When sodium lutetium niobium oxide (NaLu₂NbO₆) in R3 is calculated with PBEsol, the volume is 13.0 Å³ per atom.
We ran PBEsol on calcium carbide (CaC₂) in P4₂/mnm and found that its volume is 16.8 Å³ per atom. In experiments on CaC2 (P-1), the volume is 16.32 Å³/atom (diffraction).
We ran r2SCAN+rVV10 on niobium molybdenum nitride (NbMoN) in P4/nmm (+1% (001) biaxial strain) and found that its volume is 12.5 Å³ per atom.
We ran MS0 on Ru in R-3m and found that its volume is 13.4 Å³ per atom. Experiment gives Ru (P63/mmc) a volume of 13.57 Å³/atom (diffraction).
When Ta₆RuCo intermetallic in Pm3̄ is calculated with optPBE-vdW, the volume is 16.9 Å³ per atom.
We ran PBEsol on B₅N₄Sb in I4̄ and found that its volume is 7.9 Å³ per atom.
We ran LDA+U on BaSrW2O8 in I-4m2 and found that its volume is 17.2 Å³ per atom.
When BaFBr in Pnma is calculated with MS0, the volume is 31.8 Å³ per atom. In experiments on BaFBr (P4/nmm), the volume is 25.20 Å³/atom (diffraction).
When potassium yttrium niobium oxide (KY₂NbO₆) in C2/m is calculated with HSE06, the volume is 13.9 Å³ per atom.
We ran PET-MAD-S 1.6 (machine-learned potential) on Pb₄SSeTe₂ in R3̄m and found that its volume is 31.6 Å³ per atom.
We ran PET-OMat-S (machine-learned potential) on titanium hafnium antimonide (Ti₅HfSb₂) in P4̄m2 and found that its volume is 18.4 Å³ per atom.
When CsCu4S3 in P4/mmm is calculated with optB88-vdW, the volume is 19.1 Å³ per atom.
When InAlPAs in R3m (P = 3 GPa) is calculated with r2SCAN, the volume is 23.3 Å³ per atom.
We ran HSE06 on Mg₃Pd₃Zn₂ intermetallic in Immm (remark: doubtful: it relaxed to a cell whose proportions differ from the given one's by over 8%) and found that its volume is 15.7 Å³ per atom.
When SnBi2Se2Te2 in R3m (-0.8% biaxial strain in the (0001) plane) is calculated with GFN1-xTB (tight binding), the volume is 26.4 Å³ per atom.
When La₂PdZnAs₂O₂ in P4̄m2 (+1.6% uniaxial deformation along [100]) is calculated with MACE-MPA-0 (machine-learned potential), the volume is 18.5 Å³ per atom.